{"compound": "Hf2Sn2Se5S3", "system": "two-dimensional crystal", "method": "SCAN", "remark": "doubtful: it includes the strain energy of another functional's geometry", "enthalpy of mixing from the two-dimensional end members HfSnSe4 and HfSnS4 of the same structure type [meV atom⁻¹]": -1.631}
{"compound": "Ga2AlP2As", "space_group": "P3m1, trigonal", "system": "silicon substituting for phosphorus (SiP) (next to 3 Al and 1 Ga), 1 out of 8", "method": "PBE", "energy of substitution [eV]": 2.15}
{"compound": "GeSi2", "space_group": "C2/m", "system": "Ga substituting for Ge, 12.5% Ga", "method": "PBE", "a [Å]": 13.07, "unit-cell edge length b [Å]": 3.933, "lattice constant c [Å]": 5.565, "mean distance between the dopant and its 4 nearest neighbours [Å]": 2.444, "change in average atomic volume [%]": 0.185}
{"compound": "beta-InSe", "system": "two-dimensional crystal, 1L", "lab value": "InSe (layered, R3m): electron affinity = 4.45 eV (few layers)", "method": "r2SCAN+D3(BJ)", "conduction band minimum below the vacuum level [eV]": 4.20}
{"compound": "wurtzite BP(10-10)", "system": "film thickness 8.3 Å", "method": "PBE", "average distance from each atom to its closest neighbor [Å]": 1.909, "slab thickness d between the centres of the outermost atoms [Å]": 6.503, "min. internuclear distance [Å]": 1.835}
{"compound": "ZnTe", "space_group": "F-43m", "system": "Al substituting for Zn, 1 in 16", "method": "r2SCAN", "a [Å]": 6.140, "mean distance between the dopant and its 4 nearest neighbours [Å]": 2.691, "change in average atomic volume [%]": 1.254}
{"compound": "AlAs", "space_group": "Cmc21, orthorhombic", "system": "neutral aluminum vacancy (VAl), -1% biaxial strain in the (10-10) plane, 32-atom supercell", "lab value": "undoped AlAs (cubic, F-43m): band gap = 2.16 eV (indirect)", "method": "PBEsol", "computed largest Eg near the Fermi energy [eV]": 1.248, "computed gap between the highest occupied and lowest unoccupied levels [eV]": 0.000}
{"compound": "Al3InP2Sb2", "space_group": "P1, triclinic", "system": "neutral phosphorus-on-antimony antisite (PSb) (next to 4 Al), periodic cell with 32 atoms", "method": "PBE+rVV10L", "computed largest Eg near the Fermi energy [eV]": 0.855, "computed gap between the highest occupied and lowest unoccupied levels [eV]": 0.855}
{"compound": "Pt2Pd2Te7S", "space_group": "Pm", "system": "middle pair", "method": "PBEsol", "shortest S–S distance [Å]": 3.987}
{"compound": "NbSe2", "space_group": "R-3m, rhombohedral", "system": "two-dimensional crystal, 1L", "method": "LDA", "DOS within ~0.2 eV of EF [states/eV per atom]": 0.685}
{"compound": "CsLi2Cl3", "space_group": "Cmcm", "system": "(110) surface, 7.3 Å film", "method": "PBEsol", "specific surface energy [J/m2]": 0.09}
{"compound": "Cs2PdHgI5Cl", "space_group": "Fmm2, orthorhombic", "method": "PW91", "formation energy [eV atom⁻¹]": -1.11}
{"compound": "In2SeS", "space_group": "R3m", "system": "sheet, 4 layers", "method": "PBE+D3", "remark": "doubtful", "IP [eV]": 5.27}
{"compound": "ordered CsCl0.5I0.5", "space_group": "R-3m, rhombohedral", "system": "neutral interstitial chlorine (Cl_i), periodic cell with 28 atoms", "method": "r2SCAN", "cell spin magnetic moment [μ_B]": 1, "largest local magnetic moment (spin contribution) [μ_B]": 0.239}
{"compound": "zinc-blende SiGe", "space_group": "F-43m", "system": "(110) surface, 15.9 Å film, hydrogen-capped", "method": "MACE-MPA-0 (machine-learned potential)", "E_surf with the bulk solid and H2 molecules as reference states [J/m2]": 0.155}
{"compound": "InGa2Al3N6", "space_group": "Cm, monoclinic", "method": "HSE06@PBE", "computed largest Eg near the Fermi energy [eV]": 3.183, "computed gap between the highest occupied and lowest unoccupied levels [eV]": 3.183}